Compound, Symmetry, Case, Method, Remark, Theoretical smallest valence-to-conduction band gap at the same k-point [eV], observed
rock-salt SnTe, Fm-3m, -, r²SCAN, doubtful: the gap is so narrow that the bands may be crossed or inverted, 0.131, "band gap = 0.18 eV (NaCl type, 300 K)"
orthorhombic CdGeO4Zn, Pmc21, at 4 gigapascals, WC, -, 1.135, -
MoTe4W, -, "isolated sheet, in-plane ε_xx = ε_yy = +1.6%", HSE06@PBE, "doubtful: the k-points may have missed a band edge, or a crossing of bands", 1.357, -
monoclinic AlGa3P4, Cm, -, GW (G0W0@PBE), -, 2.166, -
trigonal SSeZr, P3m1, -, optB88-vdW, -, 1.242, -
tetragonal AlLa2O6Sc, P4/mmm, at 2 gigapascals, TPSS, -, 3.017, -
orthorhombic BiNbO4, Cmmm, -, GGA-PBE, -, 1.396, "BiNbO4 (P-1): band gap = 3.36 eV (powder, diffuse reflectance)"
S4SnZr, -, "isolated sheet, in-plane ε_xx = ε_yy = -1%", HSE06@PBE, -, 1.833, -
cubic BaO3Zr, Pm-3m, under biaxial strain of +3% in the (001) plane, GGA-PBE, -, 3.149, "unstrained BaO3Zr (cubic perovskite, Pm-3m): smallest direct gap = 4.86 eV (UV-visible transmittance)"
alpha-Sn2P2O7, P21/c, -1% biaxial strain in the (001) plane, HSE06@PBE, -, 4.274, -
tetragonal O6Pb2SnTi, I4mm, +1% [100] uniaxial strain, LAK, -, 3.359, -
trigonal Al2LaO6Y, P-3m1, -, GGA-PBE, -, 3.645, -
trigonal Bi2GeSb2Te7, P3m1, "(0001) biaxial strain, ε_∥ = +2%, ε_⊥ = 0", rev-vdW-DF2, -, 0.242, -
orthorhombic LiNa3S4Zn2, Imm2, at 5 gigapascals, RPBE, -, 1.827, -
rhombohedral I3Sb, -, at 2 gigapascals, HSE06@PBE, -, 2.517, I3Sb (R-3) at ambient pressure: band gap = 2.3 eV
rock-salt NaCl, Fm-3m, at 1 GPa, SCAN, -, 6.115, "NaCl (rock-salt, Fm-3m) at ambient pressure: band gap = 8.5 eV (approximate)"
ZrTiO4, P-4m2, at 8 GPa, PBE0, -, 4.684, "ZrTiO4 (alloy, Pbcn) at ambient pressure: band gap = 3.65 eV (diffuse reflectance at room temperature)"
cubic LaAlO3, Pm-3m, +1% biaxial strain in the (001) plane, HSE, -, 4.870, "unstrained LaAlO3 (rhombohedral perovskite, R-3c): band gap = 5.5 eV (single crystal, 300 K, VUV optical absorption)"
hexagonal GaN, P63/mmc, -, DFT-LDA, -, 1.350, "GaN (hexagonal, P63mc): band gap = 3.5 eV (0 K)"
trigonal C6GeSi5, P3m1, in the SnSi5C6 lattice, r²SCAN+SOC, -, 3.512, -
rhombohedral GaO6ScZn3, R3m, -, GGA-PBE, -, 1.149, -
tetragonal O2Zr, P42/mnm, in the TiO2 lattice, r²SCAN, -, 4.673, "unstrained O2Zr (monoclinic, P21/c): smallest direct gap = 5.3 eV (electron energy loss spectroscopy)"
triclinic Al3GaIn2N4P2, P1, "(001) biaxial strain, ε_∥ = +3.6%, ε_⊥ = 0", GGA-PBEsol, -, 0.901, -
hexagonal AlGaIn2S6, P-6m2, at 3 gigapascals, rSCAN, -, 0.830, -
rhombohedral AsAuSSe, R3m, at 3 gigapascals, PBE0, -, 2.610, -
Ga3AlO6, Cm, -, HSE, -, 4.741, "Al0.5Ga1.5O3 (alloy, monoclinic beta, C2/m): band gap = 5.15 eV (film, XPS energy loss onset)"
trigonal MgO3Zn2, P3m1, under biaxial strain of -0.75% in the (0001) plane, vdW-DF-cx, -, 1.397, "MgO3Zn2 (alloy, P63mc): band gap = 3.99 eV (film, optical transmission)"
ScGaN2, P3m1, -, MS2, -, 2.161, -
W2Se3S, -, "sheet, +3% uniaxial strain along a shortest lattice vector, other dimensions held", GGA-PBE, -, 1.414, -
monoclinic CdMgTe4Zn2, Cm, "(001) biaxial strain, ε_∥ = +1.5%, ε_⊥ = 0", HSE06@PBE, -, 1.876, -
hexagonal GeSi, P-6m2, under biaxial strain of -0.8% in the (0001) plane, PBE0, -, 1.988, -
monoclinic AlGaSb2, Cm, +3.6% [100] uniaxial strain, GGA-PBEsol, -, 0.387, -